Computed values

CaMn₂PAs [P3m1, no. 156], (112̄0)-oriented surface, slab thickness = 7.5 Å / DFT (LDA) / surface energy: 1.43 J/m^2
Si2N2O [Cmc21], (010) surface, 11.1 Å film / DFT-PBE / surface energy: 2.00 J/m^2
WSSe [P3̄m1, no. 164], sheet, 1L / PBE+D3(BJ) / energy of cleavage: 0.57 J/m^2
CoFe [Cmmm, no. 65] / DFT-PBEsol / atomic volume: 11.0 Å3/atom; vs measured: CoFe (Pm-3m): volume 11.66 Å³/atom (diffraction)
YAg₂ [I4/mmm, no. 139], Ta at the Y position, 1 out of 9 / DFT (LDA) / electronic DOS in a window of about ±0.4 eV centered on the Fermi energy: 0.407 states/eV per atom
ordered Sc₀.₅Al₀.₅N [R3m, no. 160], (112̄0)-oriented surface, slab thickness = 6.5 Å / DFT (LDA) / E_vac − E_CBM: 2.56 eV
ordered Si₀.₅Ge₀.₅ [Iba2, no. 45] / Tersoff (force field) / atomic volume: 19.6 Å3/atom
YAl3O6 [R3], neutral H interstitial, 40-atom cell / DFT-PBE / theoretical largest gap near E_F: 3.079 eV / theoretical occupied-unoccupied gap: 0.000 eV
ZnWO₄ (zinc tungstate) [P2/c, no. 13], N at the O position (2-fold site), 1 out of 16 / DFT-PBEsol / ΔE_sub: 4.85 eV
NiPt [P-6m2], (11-20) surface, 5.4 Å film / vdW-DF-cx (remark: doubtful: it includes the strain energy of another functional's geometry) / surface energy: 2.65 J/m^2
ordered MoS₁.₅Se₀.₅ [P2₁/m, no. 11], sheet, number of layers: 3 / DFT (LDA) / hole effective mass m_h* harmonically averaged over directions: 0.924 m_e
CoCu [P4/mmm, no. 123] / DFT-PBE / electronic DOS in a window of about ±0.4 eV centered on the Fermi energy: 1.049 states/eV per atom / spin polarisation near the Fermi level: -68.63 % / VRH shear modulus G: 52.47 GPa / VRH Young's modulus: 142.4 GPa / maximum spin magnetic moment on a single atom: 1.685 μB / Poisson's ratio (Hill): 0.357
K₅Ca₂P₃ [I4/mmm, no. 139] / DFT-PBE / elastic stiffness coefficient c33: 38.21 GPa / elastic stiffness coefficient c44: 11.95 GPa / Poisson's ratio (Hill): 0.240 / polycrystalline longitudinal elastic wave velocity v_l: 4.617 km s⁻¹ / v_t (polycrystal): 2.701 km s⁻¹ / elastic-constant Debye temperature T_D: 281.2 K
3C-silicon carbide [F4̄3m, no. 216], B at the Si position, 1 out of 16 / DFT-PBE (remark: doubtful: it includes the strain energy of another functional's geometry) / ΔE_sub: 2.29 eV
Bi₅SbTe₆ [P3m1, no. 156], neutral Bi vacancy (site 2 of 5), 36-site supercell / r²SCAN+D3(BJ) (remark: doubtful: the moment doesn't fit the electron count, so bands are partly filled on this k-mesh) / net spin magnetic moment per cell: 0.850 μB / maximum spin magnetic moment on a single atom: 0.102 μB
PtSiS [P2₁3, no. 198], (001)-oriented surface, slab thickness = 5.8 Å / vdW-DF-cx (remark: doubtful: it includes the strain energy of another functional's geometry) / surface energy: 0.72 J/m^2
TiVS₄ [P2/m, no. 10], sheet, number of layers: 2 / LDA (VWN) / electronic DOS in a window of about ±0.2 eV centered on the Fermi energy: 0.595 states/eV per atom / maximum spin magnetic moment on a single atom: 0.000 μB
rock-salt germanium carbide [Fm3̄m, no. 225] / DFT-PBEsol / atomic volume: 10.2 Å3/atom
ordered TiSi₀.₅Ge₀.₅ [C2/m, no. 12] / DFT-PBE / formation energy: -0.49 eV atom⁻¹
KLi4TaO5 [P-1] / MS2 (remark: doubtful: it includes the strain energy of another functional's geometry) / formation energy: -2.41 eV atom⁻¹
Sr₂ZrTiO₆ [I4/m, no. 87], (100)-oriented surface, slab thickness = 8.4 Å / DFT-PBE / ionization energy: 6.00 eV
B1 silver chloride / DFT-r2SCAN (remark: doubtful: it includes the strain energy of another functional's geometry) / formation energy: -0.62 eV atom⁻¹; vs measured: formation enthalpy -127.1 kJ/mol (298 K)
V2CoNiSiGe [I212121] / DFT-PBE / maximum spin magnetic moment on a single atom: 0.406 μB / mixing energy relative to V₂CoNiSi₂ and V₂CoNiGe₂ in the P4̄m2 structure: -0.277 meV per atom
alpha-gold monoselenide, S at the Se position (site 1 of 2), 1 out of 12 / MACE-MPA-0 (machine-learned potential) (remark: doubtful: it includes the strain energy of another functional's geometry) / ΔE_sub: 0.05 eV
SnWTe4 [P-6m2], Sb substituting for Te (next to 3 W), 25% Sb / DFT-r2SCAN / electronic DOS in a window of about ±0.4 eV centered on the Fermi energy: 0.697 states/eV per atom
Li₂VO₂F (lithium vanadium oxyfluoride) [C2/m, no. 12] / DFT (LDA) (remark: doubtful: it includes the strain energy of another functional's geometry) / formation energy: -2.78 eV atom⁻¹
Ga4In4AsP3Sb4 [P3m1] / DFT (LDA) / theoretical band gap: 0.00 eV
MgCd₃SSeTe₂ [Pmm2, no. 25] / LAK (remark: doubtful: it includes the strain energy of another functional's geometry) / formation energy: -0.83 eV atom⁻¹
MgO (magnesium oxide), (001)-oriented surface, slab thickness = 10.6 Å / DFT-PBE / E_vac − E_CBM: 1.66 eV; vs measured: MgO (Fm-3m): electron affinity 1.2 eV
MgHgTe2 [R3m], (11-20) surface, 4.6 Å film / HSE06@PBE / E_vac − E_CBM: 3.27 eV
SnPb₂Mg₃Se₆ [C2/m, no. 12] / MACE-MPA-0 (machine-learned potential) / formation energy: -0.85 eV atom⁻¹
Ni (nickel), (111)-oriented surface, slab thickness = 10.0 Å / DFT-PBEsol / average nearest-neighbour interatomic distance: 2.431 Å / separation of the film's two opposite outermost atomic planes: 7.938 Å / shortest interatomic distance: 2.427 Å